Calculations on NiBaF4 (Cmc2_1) (-0.75% [100] uniaxial strain) with LAK yield a largest local spin magnetic moment μ_spin of 1.785 μB. In the lab, unstrained NiBaF4 (Cmc21) shows an ordered moment of 2 μB (for Ni, approximate, moments along b).
With PBE+U, we obtain for La2V2O7 (I41/a) a largest local spin magnetic moment μ_spin of 1.050 μB.
With PBEsol0, we obtain for V2TiTaO8 (Cm) a largest local spin magnetic moment μ_spin of 1.342 μB.
Calculations on Ni3Nb2Ta (Pmma) with PBE yield a largest local spin magnetic moment μ_spin of 0.000 μB.
Calculations on NaFeSn2O6 (C2/c) with PBEsol (remark: not the ground state) yield a largest local spin magnetic moment μ_spin of 3.978 μB.
Calculations on RuLaSr2O6 (R-3) ((11-20) in-plane biaxial strain of +3%, no out-of-plane cell relaxation) with PBE yield a largest local spin magnetic moment μ_spin of 1.587 μB, an E(ε) − E(0) of 19.83 meV/atom and a mean in-plane stress σ_∥ (positive = tensile) of 6.682 GPa.
With r²SCAN, we obtain for Ba2MnB2O6 (R-3m) a largest local spin magnetic moment μ_spin of 4.560 μB.
Calculations on Ruddlesden–Popper FeSr2O3F with PBE+U yield a largest local spin magnetic moment μ_spin of 4.160 μB.
Calculations on MnTlCs2F6 (R-3m) with PBE+U yield a largest local spin magnetic moment μ_spin of 4.600 μB.
Calculations on NiBr2 (P-3m1) (starting from the C2/m structure) with rev-vdW-DF2 yield a largest local spin magnetic moment μ_spin of 1.346 μB. Measurements on NiBr2 (CdCl2 type, R-3m) find an ordered moment of 2 μB (for Ni).
With r²SCAN, we obtain for a sheet of Zr2VWSe8 (remark: not the ground state; doubtful) a largest local spin magnetic moment μ_spin of 1.565 μB.
Calculations on VFeP2S6 (C2) with PBE yield a largest local spin magnetic moment μ_spin of 2.990 μB.
With LDA, we obtain for MnCdSe2 (Cm) ((010) in-plane biaxial strain of +1.6%, no out-of-plane cell relaxation) a largest local spin magnetic moment μ_spin of 4.580 μB.
Calculations on VHfO4 (P4/mmm) with HSE06 yield a largest local spin magnetic moment μ_spin of 1.074 μB.
With HSE03, we obtain for CdMnC2O6 (R-3) a largest local spin magnetic moment μ_spin of 4.275 μB.
Calculations on Cd3NiLu (Pm-3m) with PBE yield a largest local spin magnetic moment μ_spin of 0.000 μB.
Calculations on TaMoSe3Te (P3m1) with rev-vdW-DF2 (remark: doubtful) yield a largest local spin magnetic moment μ_spin of 0.158 μB.
Calculations on FeOF (Pmn2_1) ((001) in-plane biaxial strain of -3.6%, no out-of-plane cell relaxation) with PBEsol yield a largest local spin magnetic moment μ_spin of 3.354 μB and a mean in-plane stress σ_∥ (positive = tensile) of -11.72 GPa. Measurements on unstrained FeOF (tetragonal, P42/mnm) find an ordered moment of 4.8 μB (for Fe, neutron diffraction).
With PBE, we obtain for CuCsBr3 (P6_3/mmc) a largest local spin magnetic moment μ_spin of 0.454 μB.
With r²SCAN, we obtain for CrAgS2 (R3m) (+2% [0001] uniaxial strain) a largest local spin magnetic moment μ_spin of 3.036 μB, an E(ε) − E(0) of 2.995 meV/atom and an axial stress under uniaxial loading (tensile positive) of 2.675 GPa. As measured, CrAgS2 (R3m) has an ordered moment of 2.66 μB (for Cr, at 1.5 K, by neutron diffraction, on a powder).
With AM05, we obtain for MnCoC2O6 (R-3) a largest local spin magnetic moment μ_spin of 4.144 μB.
With PBE+U, we obtain for CuPb2TeO6 (I4/m) ((001) plane strained biaxially by +2%) a largest local spin magnetic moment μ_spin of 0.731 μB.
With PBE+U, we obtain for Cu2MnAlO5 (P63/mmc) a largest local spin magnetic moment μ_spin of 4.090 μB.
With r2SCAN+rVV10, we obtain for NbMnO4 (Cmmm) (remark: not the ground state) a largest local spin magnetic moment μ_spin of 3.718 μB.
With r²SCAN, we obtain for Mn3LaBa2O7 (Pmmm) a largest local spin magnetic moment μ_spin of 4.200 μB.
With r2SCAN+rVV10, we obtain for VMgPCl (P4/mmm) ((001) plane strained biaxially by -2.25%) a largest local spin magnetic moment μ_spin of 2.557 μB.
Calculations on VMnO2F4 (P3_1) with PBE+U yield a largest local spin magnetic moment μ_spin of 3.820 μB.
With PBE+U, we obtain for weberite-type TaGd3O7 (C222_1) a largest local spin magnetic moment μ_spin of 6.840 μB.
With PBE+U, we obtain for EuLa2Ni3Zn (Cmcm) a largest local spin magnetic moment μ_spin of 6.740 μB.
With LAK, we obtain for ScGdO3 (Pnma) ((001) plane strained biaxially by +2%) a largest local spin magnetic moment μ_spin of 6.708 μB.
Calculations on NiO (Fm-3m) (+1.5% biaxial strain in the (001) plane) with HSE06 (remark: not the ground state) yield a largest local spin magnetic moment μ_spin of 1.738 μB. In experiments on unstrained NiO (rocksalt (cubic), antiferromagnetic, Fm-3m), the ordered moment is 1.77 μB (for Ni).
Calculations on HgV2P2O10 (Fdd2) with PBE+U yield a largest local spin magnetic moment μ_spin of 1.070 μB.